DFT results

BaAg2S2 (No. 141) by r2SCAN meta-GGA => atomic volume 26.8 Å^3/atom [observed: BaAg2S2 (P-3m1): volume = 23.97 Å³/atom (diffraction)]
CaNi4S8 (R-3m) by HSE06 hybrid DFT => atomic volume 19.7 Å^3/atom
BeZnCdS2Se (No. 4) by DFT-LDA => atomic volume 19.3 Å^3/atom
CaAgI2Br (C2) by PBEsol+D3(BJ) => atomic volume 30.7 Å^3/atom
Ti2Pt (No. 12) by SevenNet-l3i5 (machine-learned potential) => atomic volume 16.0 Å^3/atom
CuAl4 (No. 187) by MACE-MPA-0 (machine-learned potential) => atomic volume 15.3 Å^3/atom
Ti2VSi3 (No. 38), at a pressure of 12 GPa by HISS => atomic volume 12.8 Å^3/atom
IrPtAl2 (No. 65) by r2SCAN+SOC => atomic volume 13.9 Å^3/atom
Zr6FeIn2 (P-62m) by r2SCAN meta-GGA => atomic volume 21.5 Å^3/atom
NbWS2Te2 (No. 156) by rVV10 => atomic volume 23.3 Å^3/atom
Ca2HfZrSb4 (No. 10) by HSE06 hybrid DFT => atomic volume 28.0 Å^3/atom
HfMoN2 (No. 59) by r2SCAN meta-GGA => atomic volume 10.8 Å^3/atom